Computed values

Formula; Symmetry; Case; Method; Remark; Result; experiment
orthorhombic germanium monosulfide; Pnma; -; DFT (r2SCAN); doubtful: it includes the strain energy of another functional's geometry; relative energy (rocksalt phase = 0) -98.50 meV atom⁻¹; -
manganese aluminum boride MAB phase; -; -0.5% uniaxial strain along [100]; DFT (PBE); -; atomic volume 9.0 Å³ per atom; unstrained Mn2AlB2 (Cmmm): volume = 9.35 Å³/atom (diffraction)
Cu4Zr3Ge2; P-62m; -; DFT (PBE); -; atomic volume 16.2 Å³ per atom; -
Al2GaInS6; P-3m1; -; DFT (PBEsol); -; calculated Eg 0.88 eV; -
Ag3Ir3Mo2W4; Pm; -2% biaxial strain in the (001) plane; DFT (r2SCAN); -; "longest Ag bond length in the first coordination shell 2.881 angstrom; ε⊥ (normal to the (001) plane) 1.939 %"; -
AlGa2PAs2; I-4m2; -; GFN1-xTB (tight binding); -; bulk modulus K 63 GPa; -
RbAgIn2Br8; P-1; at 1 GPa; HSE06@PBE; -; calculated Eg 2.00 eV; -
Cd5S3Se2; R3m; -; DFT (PBEsol); -; mh* (harmonic average over directions) 0.231 m0; -
GaInNSb; P2221; -; PW91; -; DOS near EF (about ±0.2 eV) 0.382 states/eV per atom; -
W2InCuO8; C2/c; -1.2% biaxial strain in the (100) plane; DFT (PBEsol); -; "mh* (harmonic average over directions) 1.533 m0; energy relative to the unstrained structure 2.431 meV atom⁻¹; direction-averaged in-plane stress σip (positive for tension) -2.581 GPa"; -
monoclinic HfO2; P21/c; -3% biaxial strain in the (010) plane; PET-MAD-S 1.6 (machine-learned potential); -; "energy relative to the unstrained structure 17.23 meV atom⁻¹; direction-averaged in-plane stress σip (positive for tension) -8.004 GPa"; -
ZnBeSTe; Cm; +1.6% biaxial strain in the (001) plane, other dimensions held; SCAN; -; calculated Eg (direct) 2.145 eV; -
NbVC2; P-6m2; -; DFT (PBEsol); -; formation energy from the elements -0.49 eV atom⁻¹; -
Ga2In2Se3Te; -; sheet, +1.5% biaxial strain in its plane; DFT (r2SCAN); -; calculated Eg (direct) 1.541 eV; -
CaSrO2; R-3m; +2.4% uniaxial strain along [0001], other dimensions held; DFT-LDA; doubtful: the differences between the cells may be largely numerical noise or rounding; mh* (harmonic average over directions) 0.818 m0; -
Ge2Ga2O5; P-3m1; at 1 GPa; rev-vdW-DF2; -; mh* (harmonic average over directions) 1.020 m0; -
NGO; Pm-3m; -; DFT (PBE); -; "calculated density 7.458 g/cm³; average nearest-neighbour interatomic distance 2.100 angstrom; lattice constant a 3.878 angstrom; Ga-site bond length averaged over the 6 nearest neighbours 1.939 angstrom"; NdGaO3 (perovskite, Pnma): density = 7.561 g/cm³ (from unit-cell volume)
V2Ti3CN4; R3m; -; DFT (PBE); -; DOS near EF (about ±0.2 eV) 0.490 states/eV per atom; -
Ga8As5Sb3; Cm; -; PET-OMAD-S (machine-learned potential); -; bulk modulus K 56 GPa; -
TiC; P63/mmc; -; DFT (PBE); -; "calculated density 4.096 g/cm³; average nearest-neighbour interatomic distance 2.087 angstrom; lattice constant a 3.615 angstrom; unit cell dimension c 4.290 angstrom; Ti-site bond length averaged over the 4 nearest neighbours 2.102 angstrom"; "a = 3.06 Å (hexagonal martensite, deformation-induced martensite); TiC (face-centred cubic, Fm-3m): density = 4.93 g/cm³ (298 K)"
ZnMg3O4; Cmmm; -; PBE+D3; -; calculated Eg (direct) 3.389 eV; -
AgMo; R-3m; -; DFT (r2SCAN); doubtful: it includes the strain energy of another functional's geometry; formation energy from the elements 0.56 eV atom⁻¹; -
PdPtFe2; I4/mmm; -; SevenNet-0 (machine-learned potential); -; "G_VRH 60.09 GPa; E_Hill 155.6 GPa; maximum phonon frequency at Γ (simulation cell) 184.7 cm-1; energy per atom referenced to the Pmmm atomic arrangement 2.163 meV atom⁻¹"; -
Al2NP; P3m1; -; PET-MAD-S 1.6 (machine-learned potential); -; bulk modulus K 123 GPa; -